* HfMoN2 (P-6m2), (11-20) surface, 7.3 Å film: DFT (PBE) mean density of states in a window of roughly ±0.2 eV centred on E_F 0.543 states/eV per atom
* W2GeSi3 (010) surface (Cmmm), 11.9-Å-thick slab: DFT (PBEsol) mean density of states in a window of roughly ±0.2 eV centred on E_F 0.472 states/eV per atom
* BaSrZnAs2 (P3m1): DFT (PBEsol) (remark: doubtful) mean density of states in a window of roughly ±0.2 eV centred on E_F 0.174 states/eV per atom
* TaGe2 (Fddd): DFT (PBE) mean density of states in a window of roughly ±0.2 eV centred on E_F 0.389 states/eV per atom
* TaNbRu2 (P4/mmm), (110) surface, 4.3 Å film: DFT (PBE) mean density of states in a window of roughly ±0.2 eV centred on E_F 1.138 states/eV per atom
* δ-TiH2 (Fm-3m), (111) surface, 12.8 Å film: DFT (r2SCAN) mean density of states in a window of roughly ±0.2 eV centred on E_F 0.650 states/eV per atom
* β-tin Si (001) surface (I41/amd), 7.2-Å-thick slab: DFT (r2SCAN) (remark: doubtful) mean density of states in a window of roughly ±0.2 eV centred on E_F 0.366 states/eV per atom
* Fe2CoNi (001) surface (Cmcm), 4.1-Å-thick slab: DFT (PBEsol) mean density of states in a window of roughly ±0.2 eV centred on E_F 0.935 states/eV per atom, DOS spin polarization near E_F -57.92 %, highest spin magnetic moment among all atomic sites 2.908 Bohr magnetons
* HfZrZn, (110)-cut slab, thickness: approx. 9 Å: DFT (PBEsol) mean density of states in a window of roughly ±0.2 eV centred on E_F 1.050 states/eV per atom
* CoNiSi2, (110)-cut slab, approximately 9 Å in thickness, {110}-oriented in the parent tetragonal frame, gold in place of the outermost cobalt: DFT (PBE) mean density of states in a window of roughly ±0.2 eV centred on E_F 0.281 states/eV per atom
* anti-NiAs-type NbN (10-10) surface, 5.2-Å-thick slab: DFT (PBE) mean density of states in a window of roughly ±0.2 eV centred on E_F 0.773 states/eV per atom
* FeNiB2 (Pmn21), (100) surface, 6.1 Å film: DFT (PBEsol) (remark: doubtful) mean density of states in a window of roughly ±0.2 eV centred on E_F 0.484 states/eV per atom
* L12 Fe3Ga (111) surface, 4.2-Å-thick slab: DFT (LDA) mean density of states in a window of roughly ±0.2 eV centred on E_F 1.416 states/eV per atom, DOS spin polarization near E_F 21.00 %, highest spin magnetic moment among all atomic sites 1.733 Bohr magnetons
* CrNiTe2 (11-20) surface (P-3m1), 8.0-Å-thick slab: DFT (PBE) mean density of states in a window of roughly ±0.2 eV centred on E_F 0.752 states/eV per atom, DOS spin polarization near E_F 28.37 %, highest spin magnetic moment among all atomic sites 3.028 Bohr magnetons
* Pt2Mo-type VNi2 (Immm), (100) surface, 6.3 Å film: DFT (PBEsol) mean density of states in a window of roughly ±0.2 eV centred on E_F 1.247 states/eV per atom
* MnNiAl2 (110) surface (P4/mmm), 4.0-Å-thick slab: DFT (LDA) mean density of states in a window of roughly ±0.2 eV centred on E_F 0.834 states/eV per atom, DOS spin polarization near E_F -32.73 %, highest spin magnetic moment among all atomic sites 2.950 Bohr magnetons
* fluorite-type NiSi2 (110) surface, 9.6-Å-thick slab: DFT (PBE) (remark: doubtful) mean density of states in a window of roughly ±0.2 eV centred on E_F 0.333 states/eV per atom
* rock-salt InN (110) surface, 9.8-Å-thick slab: DFT (PBE) mean density of states in a window of roughly ±0.2 eV centred on E_F 0.157 states/eV per atom
* Fe2As (100) surface (P4/nmm), 8.9-Å-thick slab: DFT (PBEsol) mean density of states in a window of roughly ±0.2 eV centred on E_F 0.964 states/eV per atom, highest spin magnetic moment among all atomic sites 2.549 Bohr magnetons
* lautite (CuAsS) (Pnma), (001) surface, 10.7 Å film: DFT (PBEsol) mean density of states in a window of roughly ±0.2 eV centred on E_F 0.421 states/eV per atom
* ZrTiGe2 (11-20) surface (R-3m), 7.6-Å-thick slab: DFT (PBE) mean density of states in a window of roughly ±0.2 eV centred on E_F 0.784 states/eV per atom
* Pd (111) surface, 13.4-Å-thick slab: DFT (PBE) mean density of states in a window of roughly ±0.2 eV centred on E_F 2.321 states/eV per atom
* WMoTe4 (Pmn21), 2D sheet, 1 ML: rVV10 mean density of states in a window of roughly ±0.2 eV centred on E_F 0.197 states/eV per atom
* δ′-Ti2N (001) surface (I41/amd), 4.4-Å-thick slab: DFT (LDA) mean density of states in a window of roughly ±0.2 eV centred on E_F 0.560 states/eV per atom
* L12 VPt3 (111) surface, 6.8-Å-thick slab: DFT (r2SCAN) mean density of states in a window of roughly ±0.2 eV centred on E_F 1.135 states/eV per atom, DOS spin polarization near E_F 30.67 %, highest spin magnetic moment among all atomic sites 1.899 Bohr magnetons
* MoSi2C3 (010) surface (Imm2), 4.8-Å-thick slab: DFT (PBE) mean density of states in a window of roughly ±0.2 eV centred on E_F 0.152 states/eV per atom
* B27 FeB: DFT (LDA) mean density of states in a window of roughly ±0.2 eV centred on E_F 0.832 states/eV per atom, DOS spin polarization near E_F -76.67 %, highest spin magnetic moment among all atomic sites 1.142 Bohr magnetons [observed: ordered moment = 1.1 μB (for Fe, 4 K, magnetisation)]
* PdAuAl4 (11-20) surface (R-3m), 6.4-Å-thick slab: PW91 mean density of states in a window of roughly ±0.2 eV centred on E_F 0.482 states/eV per atom
* VO2, (100)-cut slab, thickness: approx. 11 Å: DFT (r2SCAN) mean density of states in a window of roughly ±0.2 eV centred on E_F 0.333 states/eV per atom, DOS spin polarization near E_F 100 %, highest spin magnetic moment among all atomic sites 1.347 Bohr magnetons
* WMoC2S2 (010) surface (Cm), 3.7-Å-thick slab: DFT (LDA) mean density of states in a window of roughly ±0.2 eV centred on E_F 0.545 states/eV per atom
* hcp Ag (P63/mmc), (0001) surface, 4.8 Å film: DFT (LDA) mean density of states in a window of roughly ±0.2 eV centred on E_F 0.308 states/eV per atom
* α-TiCl3 (R-3): DFT (LDA) mean density of states in a window of roughly ±0.2 eV centred on E_F 0.675 states/eV per atom, DOS spin polarization near E_F 97.32 %, highest spin magnetic moment among all atomic sites 0.721 Bohr magnetons